Computed values

YAgB4S8 [C2, monoclinic] by r2SCAN meta-GGA → formation enthalpy -0.7 eV atom⁻¹
Li2ReN3 [Cmc21] by DFT (PBE) → formation enthalpy -0.4 eV atom⁻¹
Ca2Ni [R-3m, rhombohedral] by DFT (PBE) → formation enthalpy 0.0 eV atom⁻¹
Ca4LaPt2 [C2/c, monoclinic] by DFT (PBE) → formation enthalpy -0.7 eV atom⁻¹
Rh4Sn [I4/m] by DFT (PBE) → formation enthalpy -0.2 eV atom⁻¹
NaHfI5 [Fddd] by r2SCAN meta-GGA → formation enthalpy -1.2 eV atom⁻¹
CaZnGa [P63/mmc, hexagonal] by r2SCAN meta-GGA → formation enthalpy -0.5 eV atom⁻¹
Rb2Lu3AuO6 [R-3m, rhombohedral] by HSE06 hybrid DFT → formation enthalpy -2.6 eV atom⁻¹
Hf3ZrOs4 [I4/mmm] by r2SCAN meta-GGA → formation enthalpy -0.7 eV atom⁻¹
full-Heusler Na2TlSb by r2SCAN meta-GGA → formation enthalpy -0.4 eV atom⁻¹
Tl2AgFeBr6 [I4/m, tetragonal] by r2SCAN+rVV10 → formation enthalpy -0.7 eV atom⁻¹
KTaSe3 [P21/c, monoclinic] by r2SCAN meta-GGA → formation enthalpy -1.1 eV atom⁻¹
RbCl [Pm-3m] by HSE06 hybrid DFT → formation enthalpy -2.0 eV atom⁻¹; vs expt.: RbCl (Fm-3m): formation enthalpy = -430.5 kJ/mol (298 K, thermochemical table)
NaFeO3 [Pm-3m, cubic] by r2SCAN+U → formation enthalpy -1.2 eV atom⁻¹
Ti3Mo [Fm-3m, cubic] by r2SCAN meta-GGA → formation enthalpy 0.0 eV atom⁻¹
ordered PBr3.5Cl5.5 [P1, triclinic] by r2SCAN+D4 → formation enthalpy -0.5 eV atom⁻¹
Y2PtAs [Cmcm, orthorhombic] by r2SCAN meta-GGA → formation enthalpy -1.5 eV atom⁻¹
Eu2NbMoN4 [Pmma, orthorhombic] by DFT (PBE) → formation enthalpy -1.0 eV atom⁻¹
TlSbTe2 [R-3m, rhombohedral] by r2SCAN+rVV10 → formation enthalpy -0.2 eV atom⁻¹
Li5CaYbBi3 [I4mm, tetragonal] by r2SCAN+rVV10 → formation enthalpy -0.8 eV atom⁻¹
La2Ac2N2Te3 [C2/m, monoclinic] by r2SCANh → formation enthalpy -1.9 eV atom⁻¹
Sr2CuAlO4 [P21/m, monoclinic] by r2SCAN+rVV10 → formation enthalpy -2.7 eV atom⁻¹
Li5Ti4Ni5Al6 [R3m, rhombohedral] by DFT (PBE) → formation enthalpy -0.4 eV atom⁻¹
Mn6P2Se3 [R3m] by r2SCAN+rVV10 → formation enthalpy -0.7 eV atom⁻¹